Simulation summary

Crystal, Space group, Case, Functional, Remark, Result, experimental value
Mg₃ZnSi₂O₈, Cm, -, HSE06, -, lowest optical phonon frequency at Γ (imaginary shown as negative) 79.22 1/cm, -
SiO₂, I4̄, -, PBEsol, without LO-TO splitting, top zone-centre optical mode 1162 1/cm, SiO2 (P42/mnm): highest zone-centre phonon = 966.2 cm⁻¹ (Raman)
In₅AlN₃As₃, P3m1, -, PET-OMat-S (machine-learned potential), -, bulk modulus 71 GPa, -
Hg2Zn2Se3Te, Cm, +2.4% biaxial strain in the (001) plane, PBEsol+D3(BJ), -, computed energy gap 0.0 eV, -